* AgLiZnTe₂ (P3m1, #156): DFT (LDA) (remark: doubtful: the gap is so narrow that the bands may be inverted) mean electron mass 0.06 m_e
* SrAg₅Ga (I4̄m2, #119): DFT (PBEsol) lowest optical phonon at the zone centre (negative if imaginary) 45.44 cm⁻¹, resistivity from phonons at 300 K (in the basal plane) 18.90 μΩ cm, resistivity from phonons at 300 K (along c) 22.74 μΩ cm, electron-phonon coupling constant λ 0.410, electrons' mean free path at 300 K 8.750 nm
* LaSeCl (Pnma, #62): hybrid DFT (HSE06) calculated band gap 2.10 eV
* chalcopyrite ZnSnAs2 (I-42d): MACE-MPA-0 (machine-learned potential) (remark: without LO-TO splitting) top optical phonon 231 cm-1
* InBiS3 (Cmc21): HSE06+D3(BJ) energy of formation -0.61 eV/atom
* Mg2Mn2SeTe3 (P-4m2): PET-OMat-S (machine-learned potential) (remark: not the ground state) elastic constant C44 15.67 GPa, Poisson's ratio (Hill average) 0.370, longitudinal speed of sound in a polycrystal 3.613 km/s, transverse speed of sound in a polycrystal 1.641 km/s, elastic Debye temperature 174.2 K
* KBiSeTe (R3m): DFT (PBEsol) lowest optical phonon at the zone centre (negative if imaginary) 70.11 cm⁻¹, mean lattice thermal conductivity at 300 K 1.631 W/(m K), lattice thermal conductivity across the c axis at 300 K 1.860 W/(m K), lattice thermal conductivity along the c axis at 300 K 1.173 W/(m K), mean lattice thermal conductivity at 300 K with a single isotope of each element 1.641 W/(m K)
* MgCa₂F₆ (P3̄1m, #162), +3% uniaxial strain along [0001], other dimensions held: N12-SX calculated band gap 9.19 eV
* ReFe₂In (Fm3̄m, #225): SevenNet-0 (machine-learned potential) lowest optical phonon at the zone centre (negative if imaginary) 33.46 cm⁻¹
* TiTa₃ (C2/m, #12): DFT (PBEsol) density of states within about 0.4 eV of the Fermi level 1.506 states/eV per atom, highest zone-centre vibration of the computed cell 222.7 cm⁻¹
* Cd2Zn3S4Se (I-4m2): hybrid DFT (HSE06) elastic constant C33 89.64 GPa, elastic constant C44 32.18 GPa, Poisson's ratio (Hill average) 0.331, longitudinal speed of sound in a polycrystal 4.641 km/s, transverse speed of sound in a polycrystal 2.333 km/s, elastic Debye temperature 275.4 K
* α-N (Pa-3), at 3 GPa: r2SCAN+D3(BJ) (remark: doubtful: the result may have an error that comes from the set-up or the analysis) lowest optical phonon at the zone centre (negative if imaginary) 51.80 cm⁻¹
* Al₃GaGeAs₂Se (Cm, #8): MACE-MPA-0+D3(BJ) (machine-learned potential) bulk modulus 75 GPa
* ordered La₂Te₁.₅Se₀.₅S (Pm, #6): rVV10 energy of formation -1.72 eV/atom
* Hf₂MoVN₂ (Pm, #6): DFT (r2SCAN) mean distance from the Mo site to its 3 nearest neighbours 2.142 Å
* GaAl2B2Sb5 (R3m): vdW-DF2 (remark: without LO-TO splitting) top optical phonon 516 cm-1
* HgBe₃S₂Te₂ (R3m, #160): PET-OMat-S (machine-learned potential) energy of formation -0.53 eV/atom
* Ni₂CuAl (Pmmm, #47): hybrid DFT (HSE06) (remark: doubtful: it includes the strain energy of another functional's geometry) energy relative to the P4/mmm structure 28.81 meV/atom
* ordered In₀.₅Ga₀.₅S₀.₇₅Te₀.₂₅ (P3m1, #156): HISS+SOC calculated smallest direct gap 1.056 eV
* ScHgGaAl (Pmmm): hybrid DFT (HSE06) transverse speed of sound in a polycrystal 2.562 km/s, elastic Debye temperature 320.1 K
* ordered Ta₀.₅Nb₀.₅W₅ (P1̄, #2): rMS-RPBEl (remark: doubtful: it includes the strain energy of another functional's geometry) energy of formation -0.06 eV/atom
* CuAg₃ (Pm3̄m, #221), on the lattice of PdAg3: DFT (r2SCAN) mean distance to the nearest neighbour 2.863 Å, mean distance from the Cu site to its 12 nearest neighbours 2.863 Å
* hcp Zn, started as hcp: MS1 volume 14.4 Å³/atom; vs expt.: volume 15.21 Å³/atom (diffraction)
* Sb2Ga3BP6 (Pmm2): PBEsol+D3 density of states within about 0.4 eV of the Fermi level 0.146 states/eV per atom